Formula	Space group	observed	Method	Volume [Å³ per atom]
RuAsP	Pmn21	-	GGA-PBEsol	15.4
monoclinic Ag5CuSn2	Pm	-	GGA-PBEsol	17.5
Al2O4Zn spinel	-	volume 9.44 Å³/atom (diffraction)	SevenNet-l3i5 (machine-learned potential)	9.8
trigonal AuIPSb	P3m1	-	PBE+D3(BJ)	27.6